Task: estimate the PW91 result for a (010)-oriented orthorhombic RbKCu$_{2}$O$_{4}$ surface (space group Amm2, orthorhombic) (11.7 Å thick film).
Answer: ionization potential 3.56 eV

Task: estimate the DFT (r2SCAN) result for ScInF6(10-10) (space group R-3) (4.9 Å thick layer) (remark: doubtful: the cells may differ in a second way, such as a distortion that only some of them made, so their differences needn't come from the stated change).
Answer: ionization potential 10.02 eV

Q: What does DFT (PBE) give for a (10$\bar{1}$0)-oriented trigonal LuF$_{3}$ surface (space group P$\bar{3}$m1, trigonal) (13.4 Å thick film)?
A: The ionization potential is 8.90 eV.

Q: What does RPBE give for the (11-20) surface of Ga2O3 (space group R-3) (5.1 Å film)?
A: The ionization potential is 6.96 eV.

Task: estimate the WC result for a (001)-oriented rutile HfO$_{2}$ surface (9.6 Å thick film).
Answer: ionization potential 6.01 eV

Q: What does DFT (PBE) give for the (10-10) surface of CdZnS2 (space group P63mc) (6.9 Å film)?
A: The ionization potential is 5.79 eV.

Task: estimate the DFT (PBE) result for a (100)-oriented tetragonal TiBrCl surface (space group P4/nmm, tetragonal) (6.9 Å thick film).
Answer: ionization potential 4.07 eV

Task: estimate the DFT (PBEsol) result for a (010)-oriented monoclinic Be$_{3}$ZnSTeSe$_{2}$ surface (space group Cm, monoclinic) (3.8 Å thick film).
Answer: ionization potential 5.57 eV

Task: estimate the PBE0@PBE result for a (010)-oriented monoclinic GaAlB$_{2}$N$_{4}$ surface (space group Cm, monoclinic) (4.2 Å thick film).
Answer: ionization potential 6.68 eV

Task: estimate the DFT (PBE) result for a (001)-oriented alpha-PbO2-type SnO$_{2}$ surface (space group Pbcn, orthorhombic) (10.6 Å thick film).
Answer: ionization potential 7.29 eV
Experiment gives SnO2 (rutile, P42/mnm) an ionisation energy of 8.5 eV.

Q: What does PBE0@PBE give for a (010)-oriented orthorhombic GaAl$_{2}$P$_{3}$ surface (space group Imm2, orthorhombic) (5.8 Å thick film)?
A: The ionization potential is 6.36 eV.

Task: estimate the MS2 result for a (110)-oriented tetragonal LiAgCl$_{2}$ surface (space group P4/mmm, tetragonal) (5.3 Å thick film).
Answer: ionization potential 5.45 eV

Task: estimate the DFT-LDA result for a (001)-oriented rutile TiO$_{2}$ surface (space group P4$_{2}$/mnm, tetragonal) (4.4 Å thick film).
Answer: ionization potential 5.64 eV
Measurements on it find an ionisation energy of 7.36 eV (single crystal, (001) face, photoelectron spectroscopy).

Q: What does RPBE give for the (110) surface of AlN (space group F-43m) (7.8 Å film)?
A: The ionization potential is 5.37 eV.
As measured, AlN (P63mc) has an ionisation energy of 9.5 eV (air-exposed epitaxial film, unchanged after sputter and anneal, synchrotron ARUPS).

Q: What does DFT (PBE) give for a (100)-oriented tetragonal Sr$_{2}$HfTiO$_{6}$ surface (space group I4/m, tetragonal) (5.7 Å thick film)?
A: The ionization potential is 5.35 eV.

Q: What does PBE+D3(BJ) give for a 2D sheet of triclinic ReSSe (space group P$\bar{1}$, triclinic) (thickness 1 layer)?
A: The ionization potential is 5.29 eV.

Q: What does MS2 give for a 2D sheet of monoclinic Ge$_{2}$SSe (space group P2$_{1}$/m, monoclinic) (thickness 1 layer)?
A: The ionization potential is 4.75 eV.
Experiment gives Ge2SSe (alloy, Pnma) an ionisation energy of 5.6 eV (XPS).

Task: estimate the HSE06@PBE result for a (11$\bar{2}$0)-oriented β-KBiS$_{2}$ surface (4.2 Å thick film).
Answer: ionization potential 5.00 eV

Q: What does HSE06@PBE give for a (010)-oriented orthorhombic MgZnO$_{2}$ surface (space group Pmc2$_{1}$, orthorhombic) (11.2 Å thick film)?
A: The ionization potential is 6.65 eV.

Task: estimate the DFT (PBE) result for the (001) surface of La2SO6 (space group C2/c) (12.1 Å film).
Answer: ionization potential 4.93 eV

Q: What does DFT (PBE) give for the (11-20) surface of CaGa2Sb2 (space group R-3m) (4.4 Å film)?
A: The ionization potential is 4.28 eV.

Q: What does PBE+D3(BJ) give for a 2D sheet of monoclinic W$_{2}$Se$_{3}$S (space group Cm, monoclinic) (thickness 1 layer) (remark: doubtful)?
A: The ionization potential is 5.03 eV.

Task: estimate the DFT (PBEsol) result for a (11$\bar{2}$0)-oriented trigonal Ca$_{2}$SbCl surface (space group P3m1, trigonal) (4.6 Å thick film).
Answer: ionization potential 4.22 eV

Q: What does DFT (PBE) give for a (001)-oriented monoclinic MgHfTiO$_{5}$ surface (space group C2/m, monoclinic) (10.1 Å thick film)?
A: The ionization potential is 5.69 eV.

Task: estimate the PBE0@PBE result for a (0001)-oriented rhombohedral GaInO$_{3}$ surface (space group R$\bar{3}$, rhombohedral) (18.8 Å thick film).
Answer: ionization potential 7.87 eV

Q: What does DFT-LDA give for a (001)-oriented alpha-cristobalite SiO$_{2}$ surface (6.9 Å thick film)?
A: The ionization potential is 8.20 eV.
Experiment gives SiO2 (amorphous) an ionisation energy of 9.4 eV.

Q: What does PBE+D4 give for a (010)-oriented monoclinic In$_{2}$GaAlN$_{4}$ surface (space group Cm, monoclinic) (8.4 Å thick film)?
A: The ionization potential is 5.34 eV.

Q: What does HSE06@PBE give for a 2D sheet of orthorhombic Sb$_{2}$Te$_{3}$ (space group Pnma, orthorhombic) (thickness 1 layer)?
A: The ionization potential is 5.03 eV.

Q: What does DFT-LDA give for a (100)-oriented rutile GeO$_{2}$ surface (space group P4$_{2}$/mnm, tetragonal) (4.5 Å thick film)?
A: The ionization potential is 8.68 eV.

Q: What does DFT (PBE) give for a (0001)-oriented beta-Si$_{3}$N$_{4}$ surface (5.9 Å thick film)?
A: The ionization potential is 6.14 eV.

Task: estimate the DFT (r2SCAN) result for a (110)-oriented cubic double perovskite Ba$_{2}$YTaO$_{6}$ surface (9.0 Å thick film).
Answer: ionization potential 5.49 eV

Q: What does DFT (PBE) give for a (110)-oriented chalcopyrite LiGaTe$_{2}$ surface (space group I$\bar{4}$2d, tetragonal) (9.1 Å thick film)?
A: The ionization potential is 5.61 eV.